Simulation summary

1. monoclinic zirconium disulfide [C2/m, monoclinic]: DFT-r2SCAN cell volume per atom 23 A^3/atom
2. orthorhombic ordered Ta3Te1.5S0.5 [Amm2, orthorhombic]: rVV10 (remark: doubtful) density of states N(E) averaged over approximately EF ± 0.2 eV 0.630 states/eV per atom
3. monoclinic Ca1 Ge4 O9 [C2, monoclinic]: DFT-PBEsol (remark: without LO-TO splitting) highest Γ-point phonon frequency 864 cm⁻¹
4. rhombohedral Cl2 Cu1 K1 [R-3m, rhombohedral]: DFT-r2SCAN cell volume per atom 35 A^3/atom
5. NaNbS2 [P-6m2]: PET-MAD-S 1.6 (machine-learned potential) enthalpy of formation -1.4 eV per atom
6. rhombohedral ordered InAs0.2Sb0.8 [R3m, rhombohedral]: PET-OMAD-S (machine-learned potential) Hill-averaged shear modulus GH 20.59 GPa, E_VRH 53.27 GPa, elastic modulus C11 74.71 GPa, elastic modulus C12 28.01 GPa, elastic modulus C13 25.67 GPa, elastic modulus C33 79.57 GPa
7. tetragonal ordered ZnSn0.5Ge0.5P2 [I-4, tetragonal]: DFT (LDA) cell volume per atom 20 A^3/atom
8. blue gold (AuIn2): DFT (LDA) (remark: without LO-TO splitting) highest Γ-point phonon frequency 129 cm⁻¹
9. orthorhombic ordered Na2AgBr0.5Cl2.5 [Cmmm, orthorhombic]: DFT-r2SCAN hole conductivity effective mass (directional harmonic mean) 0.657 m0, highest zone-center phonon frequency of the computed cell 189.0 cm⁻¹, mixing enthalpy with respect to I4/mmm Na2AgCl3 and I4/mmm Na2AgBr3 -3.444 meV/atom
10. In2B3P2Sb3 [Imm2]: DFT-r2SCAN enthalpy of formation 0.2 eV per atom
11. orthorhombic In1 Ir1 S1 [Pmn21, orthorhombic]: DFT-PBEsol B0 133 GPa
12. trigonal Hf1 Ru3 Ta1 Ti1 [P3m1, trigonal]: PET-MAD-S 1.6 (machine-learned potential) enthalpy of formation -0.7 eV per atom
13. tetragonal Al1 Ir2 Ti1 Y1 [I-4m2, tetragonal]: DFT-r2SCAN (remark: without LO-TO splitting) highest Γ-point phonon frequency 357 cm⁻¹
14. tetragonal Be1 Cu2 Ge1 S4 [I-42m, tetragonal]: SOGGA enthalpy of formation -0.5 eV per atom
15. trigonal ordered AlP0.5As0.5 [P3m1, trigonal], -1.5% axial strain in the [0001] direction: DFT-PBEsol cell volume per atom 21 A^3/atom
16. cubic Cu1 Pd2 Zn1 [Fm-3m, cubic], with the lattice vectors of MgPd2Cu: MACE-MPA-0 (machine-learned potential) (remark: without LO-TO splitting) highest Γ-point phonon frequency 162 cm⁻¹
17. HfTiMoAg [P4mm]: DFT-r2SCAN crystal density 10.07 g/cm3, mean nearest-neighbour distance 2.782 Å, unit-cell parameter a 3.287 Å, c-axis length 6.563 Å, average nearest-neighbor distance at the 14-coordinate Ag site 3.086 Å
18. trigonal Ca3 Cu2 Mg2 P4 [P-3m1, trigonal]: PBEsol+SOC (remark: doubtful: the gap is so narrow that the bands may be inverted) hole conductivity effective mass (directional harmonic mean) 0.219 m0
19. cubic Mg1 Rh4 Sr1 [F-43m, cubic]: TM cell volume per atom 17 A^3/atom
20. tetragonal Ga2 In1 Sb3 [I-4m2, tetragonal]: optB88-vdW (remark: doubtful: it includes the strain energy of another functional's geometry) enthalpy of formation -0.1 eV per atom
21. orthorhombic silicon carbide [Imm2, orthorhombic], (010) biaxial strain, ε = +2.25%: DFT-PBEsol energy difference ΔE with respect to the unstrained lattice 15.11 meV/atom, average in-plane stress (tensile positive) 9.841 GPa
22. tetragonal Ag1 As2 Sc3 Se2 [P-4m2, tetragonal]: DFT (LDA) enthalpy of formation -0.9 eV per atom
23. TiIrBi [F-43m]: DFT-HSE06 enthalpy of formation -0.7 eV per atom
24. tetragonal calcium metatantalate [P4/mmm, tetragonal]: mBEEF enthalpy of formation -3.2 eV per atom
25. Mo6ZnSi [Pm-3]: DFT-PBEsol (remark: without LO-TO splitting) highest Γ-point phonon frequency 320 cm⁻¹
26. monoclinic ordered PbSnSe1.5Te0.5 [Cm, monoclinic]: vdW-DF2 enthalpy of formation -0.5 eV per atom
27. half-Heusler LiZnAs [F-43m], at 3 GPa: PBEsol on HSE06 bands with spin–orbit coupling spherically averaged electron mobility μn (300 K) 270.9 cm2/V·s, directionally averaged hole mobility at 300 K 254.5 cm2/V·s; vs measured: LiZnAs (F-43m): hole mobility = 30 cm²/(V s) (1e+17 carriers per cm³, 295 K, Hall mobility, Hall effect); LiZnAs (F-43m) at ambient pressure: electron mobility = 4.8 cm²/(V s)
28. Mg6SO3Se2 [P1], at 6 GPa: DFT-HSE06 calculated VBM–CBM gap 4.1 eV
29. monoclinic Cl2 F2 V1 [P2/c, monoclinic], P = 4.5 GPa: r2SCAN+D3(BJ) (remark: without LO-TO splitting) highest Γ-point phonon frequency 595 cm⁻¹
30. cubic Fe1 W3 [Fm-3m, cubic]: SevenNet-l3i5 (machine-learned potential) (remark: not the ground state) enthalpy of formation 0.2 eV per atom
31. monoclinic Ag1 As1 Cl6 Cs1 [C2, monoclinic], -0.5% axial strain in the [001] direction: r2SCAN+SOC (remark: doubtful: the average over energy may be far from the value at the Fermi level itself, and can even change the other way) density of states N(E) averaged over approximately EF ± 0.2 eV 0.577 states/eV per atom
32. rhombohedral Cu2 In4 Ni1 [R-3m, rhombohedral]: SevenNet-0 (machine-learned potential) enthalpy of formation 0.0 eV per atom